r2SCAN run on yttrium iridium oxide Y2IrO5 [#14] finished: density = 7.44 g/cm³, energy above competing phases = 78 meV/atom, cohesive energy = 6.41 eV/atom
r2SCAN+U run on Ag1 B2 Fe2 Ni3 O10 [#55] finished: density = 5.40 g/cm³, energy above competing phases = 36 meV/atom
r2SCAN run on Ca1 Fe3 La2 Ru3 Si6 [#119] finished: density = 6.21 g/cm³, energy above competing phases = 52 meV/atom, cohesive energy = 5.36 eV/atom, states at Fermi level = 0.44 per eV per atom
r2SCAN+rVV10 run on RaTe3 [P42/ncm] finished: bulk modulus = 27 GPa
r2SCAN run on Ti2Zn3Sn [Pm] finished: volume = 16.3 Å³ per atom
r2SCAN run on YNi2 intermetallic [#194], (10-11) slab, no spin finished: surface energy = 1.48 J/m²
r2SCAN+rVV10 run on Re2BrCl7 [P2/c] finished: density = 4.77 g/cm³, energy above competing phases = -1 meV/atom, cohesive energy = 3.50 eV/atom
r2SCAN run on tantalum niobium oxide TaNbO4 [#7] finished: shear modulus = 91 GPa, Young's modulus = 242 GPa
r2SCAN run on Fe5Co2Al7 intermetallic [#10], (104) slab finished: surface energy = 2.14 J/m²
r2SCAN+U run on rubidium silver iron fluoride RbAgFeF6 [#74] finished: volume = 16.2 Å³ per atom
r2SCAN run on scandium nickel hydride ScNi3H [#194] finished: volume = 10.3 Å³ per atom
r2SCAN run on calcium indium titanium oxide CaIn2TiO6 [#146] finished: volume = 12.3 Å³ per atom
r2SCAN+rVV10 run on C12 N1 [#148], (0001) slab finished: surface energy = 0.21 J/m²
r2SCANh run on O5 Sr1 Te1 Zn1 [#15] finished: volume = 13.5 Å³ per atom
r2SCAN run on La3Zr5Ta2 [P2/m] finished: density = 7.95 g/cm³, energy above competing phases = 221 meV/atom, cohesive energy = 5.40 eV/atom, states at Fermi level = 1.21 per eV per atom
r2SCAN+rVV10 run on aluminum tungsten oxide AlWO5 [#14] (remark: the magnetic order is undecided) finished: largest atomic moment = 0.52 μB, magnetisation = 0.07 T, size of the spin polarisation at Fermi level = 57 %, lead of parallel spins over the best other order = 0.0 meV per magnetic atom
r2SCAN run on Sc3C4 [C2/m] finished: formation energy = -0.55 eV per atom
PBEsol run on FeRhAl2 intermetallic [#123], (110) slab finished: surface energy = 2.36 J/m²
HSE06 run on Al1 Cu3 Ir6 Pt2 S16 [#121] finished: Young's modulus = 144 GPa, shear modulus = 56 GPa, bulk modulus = 118 GPa
vdW-DF-cx run on Sb2TeSe2 [R-3m] finished: volume = 28.2 Å³ per atom [observed: Sb2TeSe2 (R3m): volume = 28.79 Å³/atom (diffraction)]
r2SCAN+rVV10 run on vanadium palladium antimonide V3PdSb3 [#40] finished: density = 7.61 g/cm³, energy above competing phases = 77 meV/atom, cohesive energy = 4.20 eV/atom, states at Fermi level = 0.55 per eV per atom
PBEsol run on Ca2 F1 Nb2 O6 [#227] finished: formation energy = -3.01 eV per atom
r2SCAN run on ZnMoN2 [P63/mmc] finished: shear modulus = 121 GPa, Young's modulus = 317 GPa
r2SCAN+rVV10 run on Ge1 Te4 Y2 [#8] finished: volume = 32.5 Å³ per atom